Computed values

HSE06 predicts that RaGe (P2_12_12_1) has a calculated smallest valence-to-conduction band separation at the same k-point of 0.21 eV.
r²SCAN+rVV10 gives Na3La4AgTe8 (R-3m) (no spin) a calculated bandgap of 1.55 eV.
r2SCAN gives TaN (Amm2) a mean atomic volume of 11.0 Å3/atom. In the lab, TaN (P6/mmm) shows a volume of 11.31 Å³/atom (diffraction).
r²SCAN+U gives Mn11O12 (P4/nmm) a shear modulus G of 66 GPa and an E-modulus of 173 GPa.